Calculated properties

At the MACE-MPA-0 (machine-learned potential) level, a (0 0 1) slab of eta-AuSn4 in Ccce (film thickness 6.6 Å) shows a surface energy σ of 0.37 J/m². At the PBE level, the (100) surface of MnP-type CrP in Pnma (10.6 Å film) (remark: doubtful) shows a DOS near E_F (about ±0.2 eV) of 0.972 states/eV per atom. According to optB86b-vdW, a (11-20) slab of trigonal CaGaGeH in P3m1 (film thickness 10.4 Å) (remark: doubtful: it includes the strain energy of another functional's geometry) has a surface energy σ of 0.95 J/m². At the PBE level, the (001) surface of CoNi4Si10 in C2/m (8.1 Å film) shows a work function of 5.00 eV. At the r2SCAN level, the (110) surface of RuIrCo3 in I4mm (5.5 Å film) (remark: doubtful) shows a work function of 4.83 eV. At the SevenNet-0 (machine-learned potential) level, a neutral Ti vacancy in Be12Ti in I4/mmm (52-atom cell, Be-rich) shows a defect formation energy of 1.31 eV. According to PBEsol, rhombohedral Zn9Te8Cl in R3m (long dopant–dopant distance) has a lattice parameter a of 12.85 Å, a c-axis length of 20.96 Å and a closest separation of the Cl atom pair of 6.924 Å. At the r2SCAN level, a (1 0 0) slab of monoclinic WTi5C6 in C2/m (film thickness 6.4 Å) shows a work function of 3.98 eV. At the LDA level, a (0 0 1) slab of orthorhombic BaSnGe2 in Cmcm (film thickness 10.4 Å) shows a surface energy σ of 0.50 J/m². At the rev-vdW-DF2 level, the (100) surface of baddeleyite-type TiO2 in P21/c (4.7 Å film) shows an E_vac − E_CBM of 5.50 eV. Measurements on TiO2 (phase not stated) find an electron affinity of 4.2 eV (approximate, solar cell photoanode). At the PBE level, cubic Rb2S shows a lattice parameter a of 7.831 Å, a ρ_calc of 2.808 g/cc, a mean nearest-neighbour distance of 3.391 Å and an average distance from S to its 8 nearest neighbors of 3.391 Å. Experimentally, Rb2S (Fm-3m) has a = 7.65 Å and a density of 2.91 g/cm³ (293 K). At the r2SCAN level, neutral interstitial lithium in rhombohedral BiScAl2O6 in R3 (40-site supercell, all Δμ = 0 relative to the elemental phases) shows a defect formation energy of 2.33 eV. According to rev-vdW-DF2, an ultrathin sheet of 1T-CrTe2 (3L) has a work function of 5.30 eV. At the LDA level, a thin (010)-oriented layer of TiPtSi2 (ca. 13 Å thick, in the ordered crystal's own setting, outermost Pt sites occupied by Ni) shows a DOS near E_F (about ±0.2 eV) of 0.583 states/eV per atom. According to vdW-DF, a neutral magnesium vacancy in half-Heusler MgPtSb (24-site supercell, all Δμ = 0 relative to the elemental phases) (remark: doubtful: it includes the strain energy of another functional's geometry) has a defect formation energy of 2.09 eV. At the PBE level, a (11-20) slab of rhombohedral InScNP in R3m (film thickness 5.6 Å) (remark: doubtful: it includes the strain energy of another functional's geometry) shows a surface energy σ of 0.66 J/m². At the r2SCAN level, trigonal SnSi2Ge3 in P3m1 shows a lattice parameter a of 4.054 Å and a c-axis length of 9.976 Å. According to r2SCAN, P substituting for Se in MoSSe in P-6m2 (1 in 8) (remark: doubtful: it includes the strain energy of another functional's geometry) has an energy of substitution of 1.42 eV. According to RPBE, the (010) surface of α-PbF2 in Pnma (9.6 Å film) has an E_vac − E_CBM of 1.66 eV. According to PBEsol, orthorhombic ordered Zr0.5Ti0.5Ge in Amm2 has a computed E_g of 0.00 eV. According to WC, a (0 0 1) slab of rock-salt ZnO in Fm-3m (film thickness 8.5 Å) has an ionization potential (IP) of 5.21 eV. In experiments on ZnO (P63mc), the ionisation energy is 7.82 eV (photothreshold). According to PBEsol, trigonal TiSn3O8 in P3m1 has a ⟨ε_∞⟩ of 2.608. At the PBEsol level, monoclinic B2PN in Cm shows a directionally averaged hole effective mass (harmonic mean) of 0.478 m0, a Voigt–Reuss–Hill shear modulus of 218.8 GPa, a Hill Young's modulus E_H of 502.4 GPa, an ω_max(Γ) of the simulation cell of 1033 cm-1, a mixing energy relative to BN and BP in the P63mc structure of 388.6 meV/atom and a ν_H of 0.148. At the r²SCAN+D3(BJ) level, an ultrathin sheet of rhombohedral BiSbI6 in R3 (2L) shows an E_vac − E_CBM of 3.86 eV. At the LDA level, hexagonal Ca3Ag3AsP2 in P-62m shows a computed E_g of 0.00 eV. According to PW91, a (1 0 0) slab of rutile VO2 (film thickness 11.3 Å) has a work function of 5.75 eV. When VO2 (P21/c) is measured, the work function is 4.81 eV. At the PBE+D3 level, an ultrathin sheet of rhombohedral InGaSSe in R3m (number of layers: 1) (remark: doubtful: it includes the strain energy of another functional's geometry) shows a heat of formation of -0.56 eV/atom. According to PBE, the (111) surface of Co in Fm-3m (16.2 Å film) has a mean nearest-neighbour distance of 2.450 Å, a film thickness t from the outermost nuclear positions of 14.14 Å and a shortest nearest-neighbor distance of 2.432 Å. According to PBE+D3(BJ), a (11-20) slab of rhombohedral Si2CGe in R3m (film thickness 6.7 Å) (remark: doubtful) has a DOS near E_F (about ±0.2 eV) of 0.314 states/eV per atom. According to PBEsol, orthorhombic Ge2N2O in Cmc2_1 has a Voigt–Reuss–Hill shear modulus of 59.86 GPa, a Hill Young's modulus E_H of 143.1 GPa, a ν_H of 0.195, an isotropic aggregate V_P of 5.902 km s⁻¹, a polycrystalline transverse sound velocity of 3.633 km s⁻¹ and an elastic Debye temperature θ_D of 496.9 K. At the PBEsol level, GeHf2SnO8 in P-4m2 shows a CBM effective mass of 1.13 m0. At the PBEsol level, AlGa3As2N2 in Fmm2 shows an average distance from Al to its 2 nearest neighbors of 1.955 Å.